| crystal | space group | case | functional | remark | result | experiment |
|---|---|---|---|---|---|---|
| Hg6S2Se3Te | P3m1 | - | WC | doubtful: it includes the strain energy of another functional's geometry | formation enthalpy -0.18 eV per atom | - |
| Ir8GeSi7 | Cm | - | PBEsol | - | calculated density 13.18 g/cm³; mean nearest-neighbour distance 2.411 Å; cell parameter a 12.44 Å; b 6.614 Å; c-axis lattice parameter 5.532 Å; conventional unit-cell parameter β 90.02 degrees | - |
| ordered In0.2Ga0.8Sb | R3m | -0.5% uniaxial deformation along [0001] | LDA | - | V/N 28.9 Å³/atom | - |
| TlMo3Te3 | P6_3/m | -2.4% uniaxial deformation along [0001] | PBEsol | - | cell parameter a 9.508 Å; c-axis lattice parameter 4.452 Å; calculated density 8.337 g/cm³; mean nearest-neighbour distance 2.849 Å; minimum first-shell distance around Te 2.826 Å; longest Te–neighbour distance in the first coordination sphere 2.834 Å | unstrained TlMo3Te3 (P63/m): a = 9.428, c = 4.583 Å |
| Ni2OSI2 | Pmm2 | +2.4% shear, axes [010] and [001] | LDA | doubtful: it relaxed to a cell whose proportions differ from the given one's by over 8% | E(ε) − E(0) 0.135 meV atom⁻¹; τ_shear 0.117 GPa | - |
| ordered WS0.5Se1.5 | P-3m1 | - | PBE+D3(BJ) | - | calculated density 9.171 g/cm³; mean nearest-neighbour distance 2.493 Å; cell parameter a 3.246 Å; c-axis lattice parameter 25.26 Å; average distance from the W site to its 6 nearest neighbors 2.503 Å | - |
| PdSeS | P2_1/c | -0.5% uniaxial deformation along [001] | rVV10 | - | cell parameter a 5.735 Å; b 5.829 Å; c-axis lattice parameter 7.619 Å; calculated density 5.672 g/cm³; mean nearest-neighbour distance 2.324 Å; minimum first-shell distance around S 2.138 Å | - |
| TiZrSr2O6 | Amm2 | - | PET-OMAD-S+D3(BJ) (machine-learned potential) | - | V/N 12.8 Å³/atom | - |
| Cu2NiCo | Pmmm | - | MS2 | - | average DOS within approximately ±0.2 eV of the Fermi level 0.638 states/eV per atom; avg. Fermi velocity vF 3.821 10⁵ m/s; spin polarization near EF -51.67 %; largest atomic spin magnetic moment 1.849 Bohr magnetons | - |
| InGa2Sb2As | I-4m2 | - | PET-OMAD-S (machine-learned potential) | - | c44 29.16 GPa | - |
| GeBi2Se2Te2 | Imm2 | - | PBE | - | V/N 32.8 Å³/atom | - |
| titanium dioxide | Fd-3m | -2.4% uniaxial deformation along [001] | Buckingham (force field) | - | V/N 25.4 Å³/atom | unstrained TiO2 (P42/mnm): volume 10.40 Å³/atom (diffraction) |
| zincblende chromium antimonide | F-43m | - | PBE | - | calculated density 5.012 g/cm³; mean nearest-neighbour distance 2.654 Å; cell parameter a 6.129 Å; minimum distance from Cr to any other atom 2.654 Å | CrSb (P63/mmc): density 7.11 g/cm³ |
| VWTa3C5 | Imm2 | (001)-plane biaxial strain: +2% | PBEsol | - | cell parameter a 3.151 Å; b 4.460 Å; c-axis lattice parameter 15.26 Å; calculated density 12.97 g/cm³; mean nearest-neighbour distance 2.182 Å; minimum first-shell distance around C 2.157 Å | - |
| ZnSnO2 | P4mm | - | revPBE+D3 | - | V/N 16.5 Å³/atom | - |
| LaGaPb | P63/mmc | - | PBE | - | formation enthalpy -0.45 eV per atom | - |
| silver chromium disulfide | R3m | NM calculation | PBEsol | - | energy relative to the FM-initialized state 544.4 meV per Cr atom | - |
| ordered In0.25Ga0.75Te | P3m1 | - | PBE+D3 | - | formation enthalpy -0.34 eV per atom | - |
| WV2MoO10 | - | sheet, -0.5% biaxial strain in its plane | PBE | - | mean nearest-neighbour distance 1.719 Å; vertical height h between the lowest and highest atoms 6.391 Å; minimum first-shell distance around W 1.783 Å; longest W–neighbour distance in the first coordination sphere 1.783 Å | - |
| Pb2CGe | R3m | +5.4% shear, axes [0001] and [1-100] | SCAN | doubtful: it includes the strain energy of another functional's geometry | E(ε) − E(0) 5.164 meV atom⁻¹ | - |
| α-magnesium sulfate | - | -1.5% uniaxial deformation along [010] | LDA | - | theoretical smallest direct gap 5.685 eV | - |
| SnPbBa2O6 | P4/mmm | - | MACE-MPA-0 (machine-learned potential) | - | minimum optical phonon frequency ω_min at the Γ point (imaginary modes negative) -69.37 cm-1 | - |
| AlRuBi2O6 | I4/m | - | LDA | - | average DOS within approximately ±0.2 eV of the Fermi level 0.521 states/eV per atom; spin polarization near EF -55.74 %; largest atomic spin magnetic moment 0.615 Bohr magnetons | - |
| orthorhombic tridymite (SiO2) | C2221 | - | PBE | - | minimum optical phonon frequency ω_min at the Γ point (imaginary modes negative) 35.47 cm-1 | - |